Simulation summary

We ran HSE06 on AuBa2Cu (P4/mmm, #123) (remark: doubtful: it includes the strain energy of another functional's geometry) and found that its enthalpy of formation is -0.30 eV/atom.

When Cd5STe4 (Imm2, #44) is calculated with MACE-MPA-0 (machine-learned potential), the enthalpy of formation is -0.51 eV/atom.

We ran PET-MAD-S 1.6 (machine-learned potential) on CN3TaZr3 (Amm2, #38) and found that its enthalpy of formation is -1.58 eV/atom.

When Ti2VAu (P4/mmm) is calculated with SevenNet-0 (machine-learned potential), the enthalpy of formation is -0.28 eV/atom.

As measured, Pt3V (I4/mmm) has a formation enthalpy of -110 kJ/mol, or -0.284 eV/atom (direct synthesis calorimetry at 1473 K). When D022 Pt3V (I4/mmm, #139) is calculated with HSE06, the enthalpy of formation is -0.62 eV/atom.

When BrCl5Cs2Ge2 (Cm, #8) is calculated with PBEsol, the enthalpy of formation is -1.34 eV/atom.

When HfTa2Nb3C6 (P4mm) is calculated with r2SCAN, the enthalpy of formation is -0.78 eV/atom.

We ran MACE-MPA-0 (machine-learned potential) on BBrMg2N2 (C2/c, #15) and found that its enthalpy of formation is -1.17 eV/atom.

We ran SCAN on AsPtZn (F-43m, #216) and found that its enthalpy of formation is -0.48 eV/atom.

When BAl3N2As2 (P3m1) is calculated with HSE06, the enthalpy of formation is 0.03 eV/atom.

We ran AM05 on Co2Ga3Ni (P4/mmm, #123) (remark: doubtful: it includes the strain energy of another functional's geometry) and found that its enthalpy of formation is -0.35 eV/atom.

When ZrV5Ga2N2 (Amm2) is calculated with PET-MAD-S 1.6 (machine-learned potential), the enthalpy of formation is -0.80 eV/atom.

We ran PBEsol on Ag4Pd3Pt (C222, #21) and found that its enthalpy of formation is -0.02 eV/atom.

We ran PBEsol on Cs3Au2Br (Immm) and found that its enthalpy of formation is -0.71 eV/atom.

We ran PBEsol on CoGeSTe (Cm, #8) and found that its enthalpy of formation is -0.16 eV/atom.

When Ba2CaPbS4 (P2/m, #10) is calculated with r2SCAN+rVV10, the enthalpy of formation is -2.04 eV/atom.